Computed values

Zr2MgO5 (Cmcm, orthorhombic) by DFT-r2SCAN => r²SCAN fraction of the positive part of CTE(300 K) compensated by modes with γi < 0 6 %, r2SCAN full-QHA average linear CTE at 300 K 6.1 ppm/°C, maximum coefficient of linear thermal expansion in any direction at 300 K (r2SCAN) 8.5 ppm/°C, lowest linear thermal expansion coefficient in any direction at 300 K (r2SCAN) 4.4 ppm/°C, lowest axial thermal expansivity at 300 K from DFT with the r2SCAN functional 4.4 ppm/°C, spread in linear thermal expansivity among the three axes at 300 K calculated with r2SCAN 4.03 ppm/°C
Cu2MgGeSe4 (I-42m), (001) surface by DFT-r2SCAN (remark: may be polar) => γ_surf 1.0 J/m2
β-VTeO4 by r²SCAN+U => bulk elastic modulus 37 GPa
Tl2Te3O7 (P-1), (001) surface by DFT-r2SCAN => γ_surf 0.2 J/m2
In2V2O7 (Fd-3m) by r²SCAN+U, with HSE06's ε∞ => highest optical phonon frequency for q → 0 including the nonanalytic term 780 cm⁻¹, refractive index for light polarised along the slowest principal axis 2.47
MoNi5Cu2 (I4/mmm), (112) surface, no spin by DFT-r2SCAN => γ_surf 2.4 J/m2
ordered Cd0.2Zn0.8Se (I-4, tetragonal) by an optimally tuned hybrid with spin-orbit coupling => calculated VBM–CBM gap 2.6 eV; vs experiment: Cd0.2Zn0.8Se (alloy, zincblende, F-43m): band gap 2.37 eV (film, 300 K, spectroscopic ellipsometry)
Cs2SiSe4 (C2/m, monoclinic), (11-1) slab by DFT-r2SCAN => γ_surf 0.1 J/m2